DFT results

| compound | space group | system | theory | remark | result | lab value |
|---|---|---|---|---|---|---|
| trigonal WMoSe2S2 | P3m1, No. 156 | - | rVV10 | - | calculated widest gap near the Fermi level 0.454 eV; calculated gap between filled and empty levels 0.454 eV | WMoSe2S2 (alloy, P63/mmc): optical gap 1.74 eV (nanostructure, UV-Vis absorbance) |
| orthorhombic SnGeSe2 | Pmc2_1, No. 26 | two-dimensional (2D) nanosheet, 1 monolayer | GGA-PBE | - | calculated smallest direct gap 1.207 eV | - |
| tetragonal Fe-Pt-Ni compound Fe5PtNi4 | P4/mmm, No. 123 | (110)-oriented surface, d_slab = 3.6 Å | GGA-PBEsol | - | magnetic moment 1.80 μB/atom | - |
| tetragonal Ga3AlSb2As2 | P-4m2, No. 115 | Be substituting for Al, 1 out of 4 | PBE+D3 | doubtful: it includes the strain energy of another functional's geometry | substitution energy 0.57 eV | - |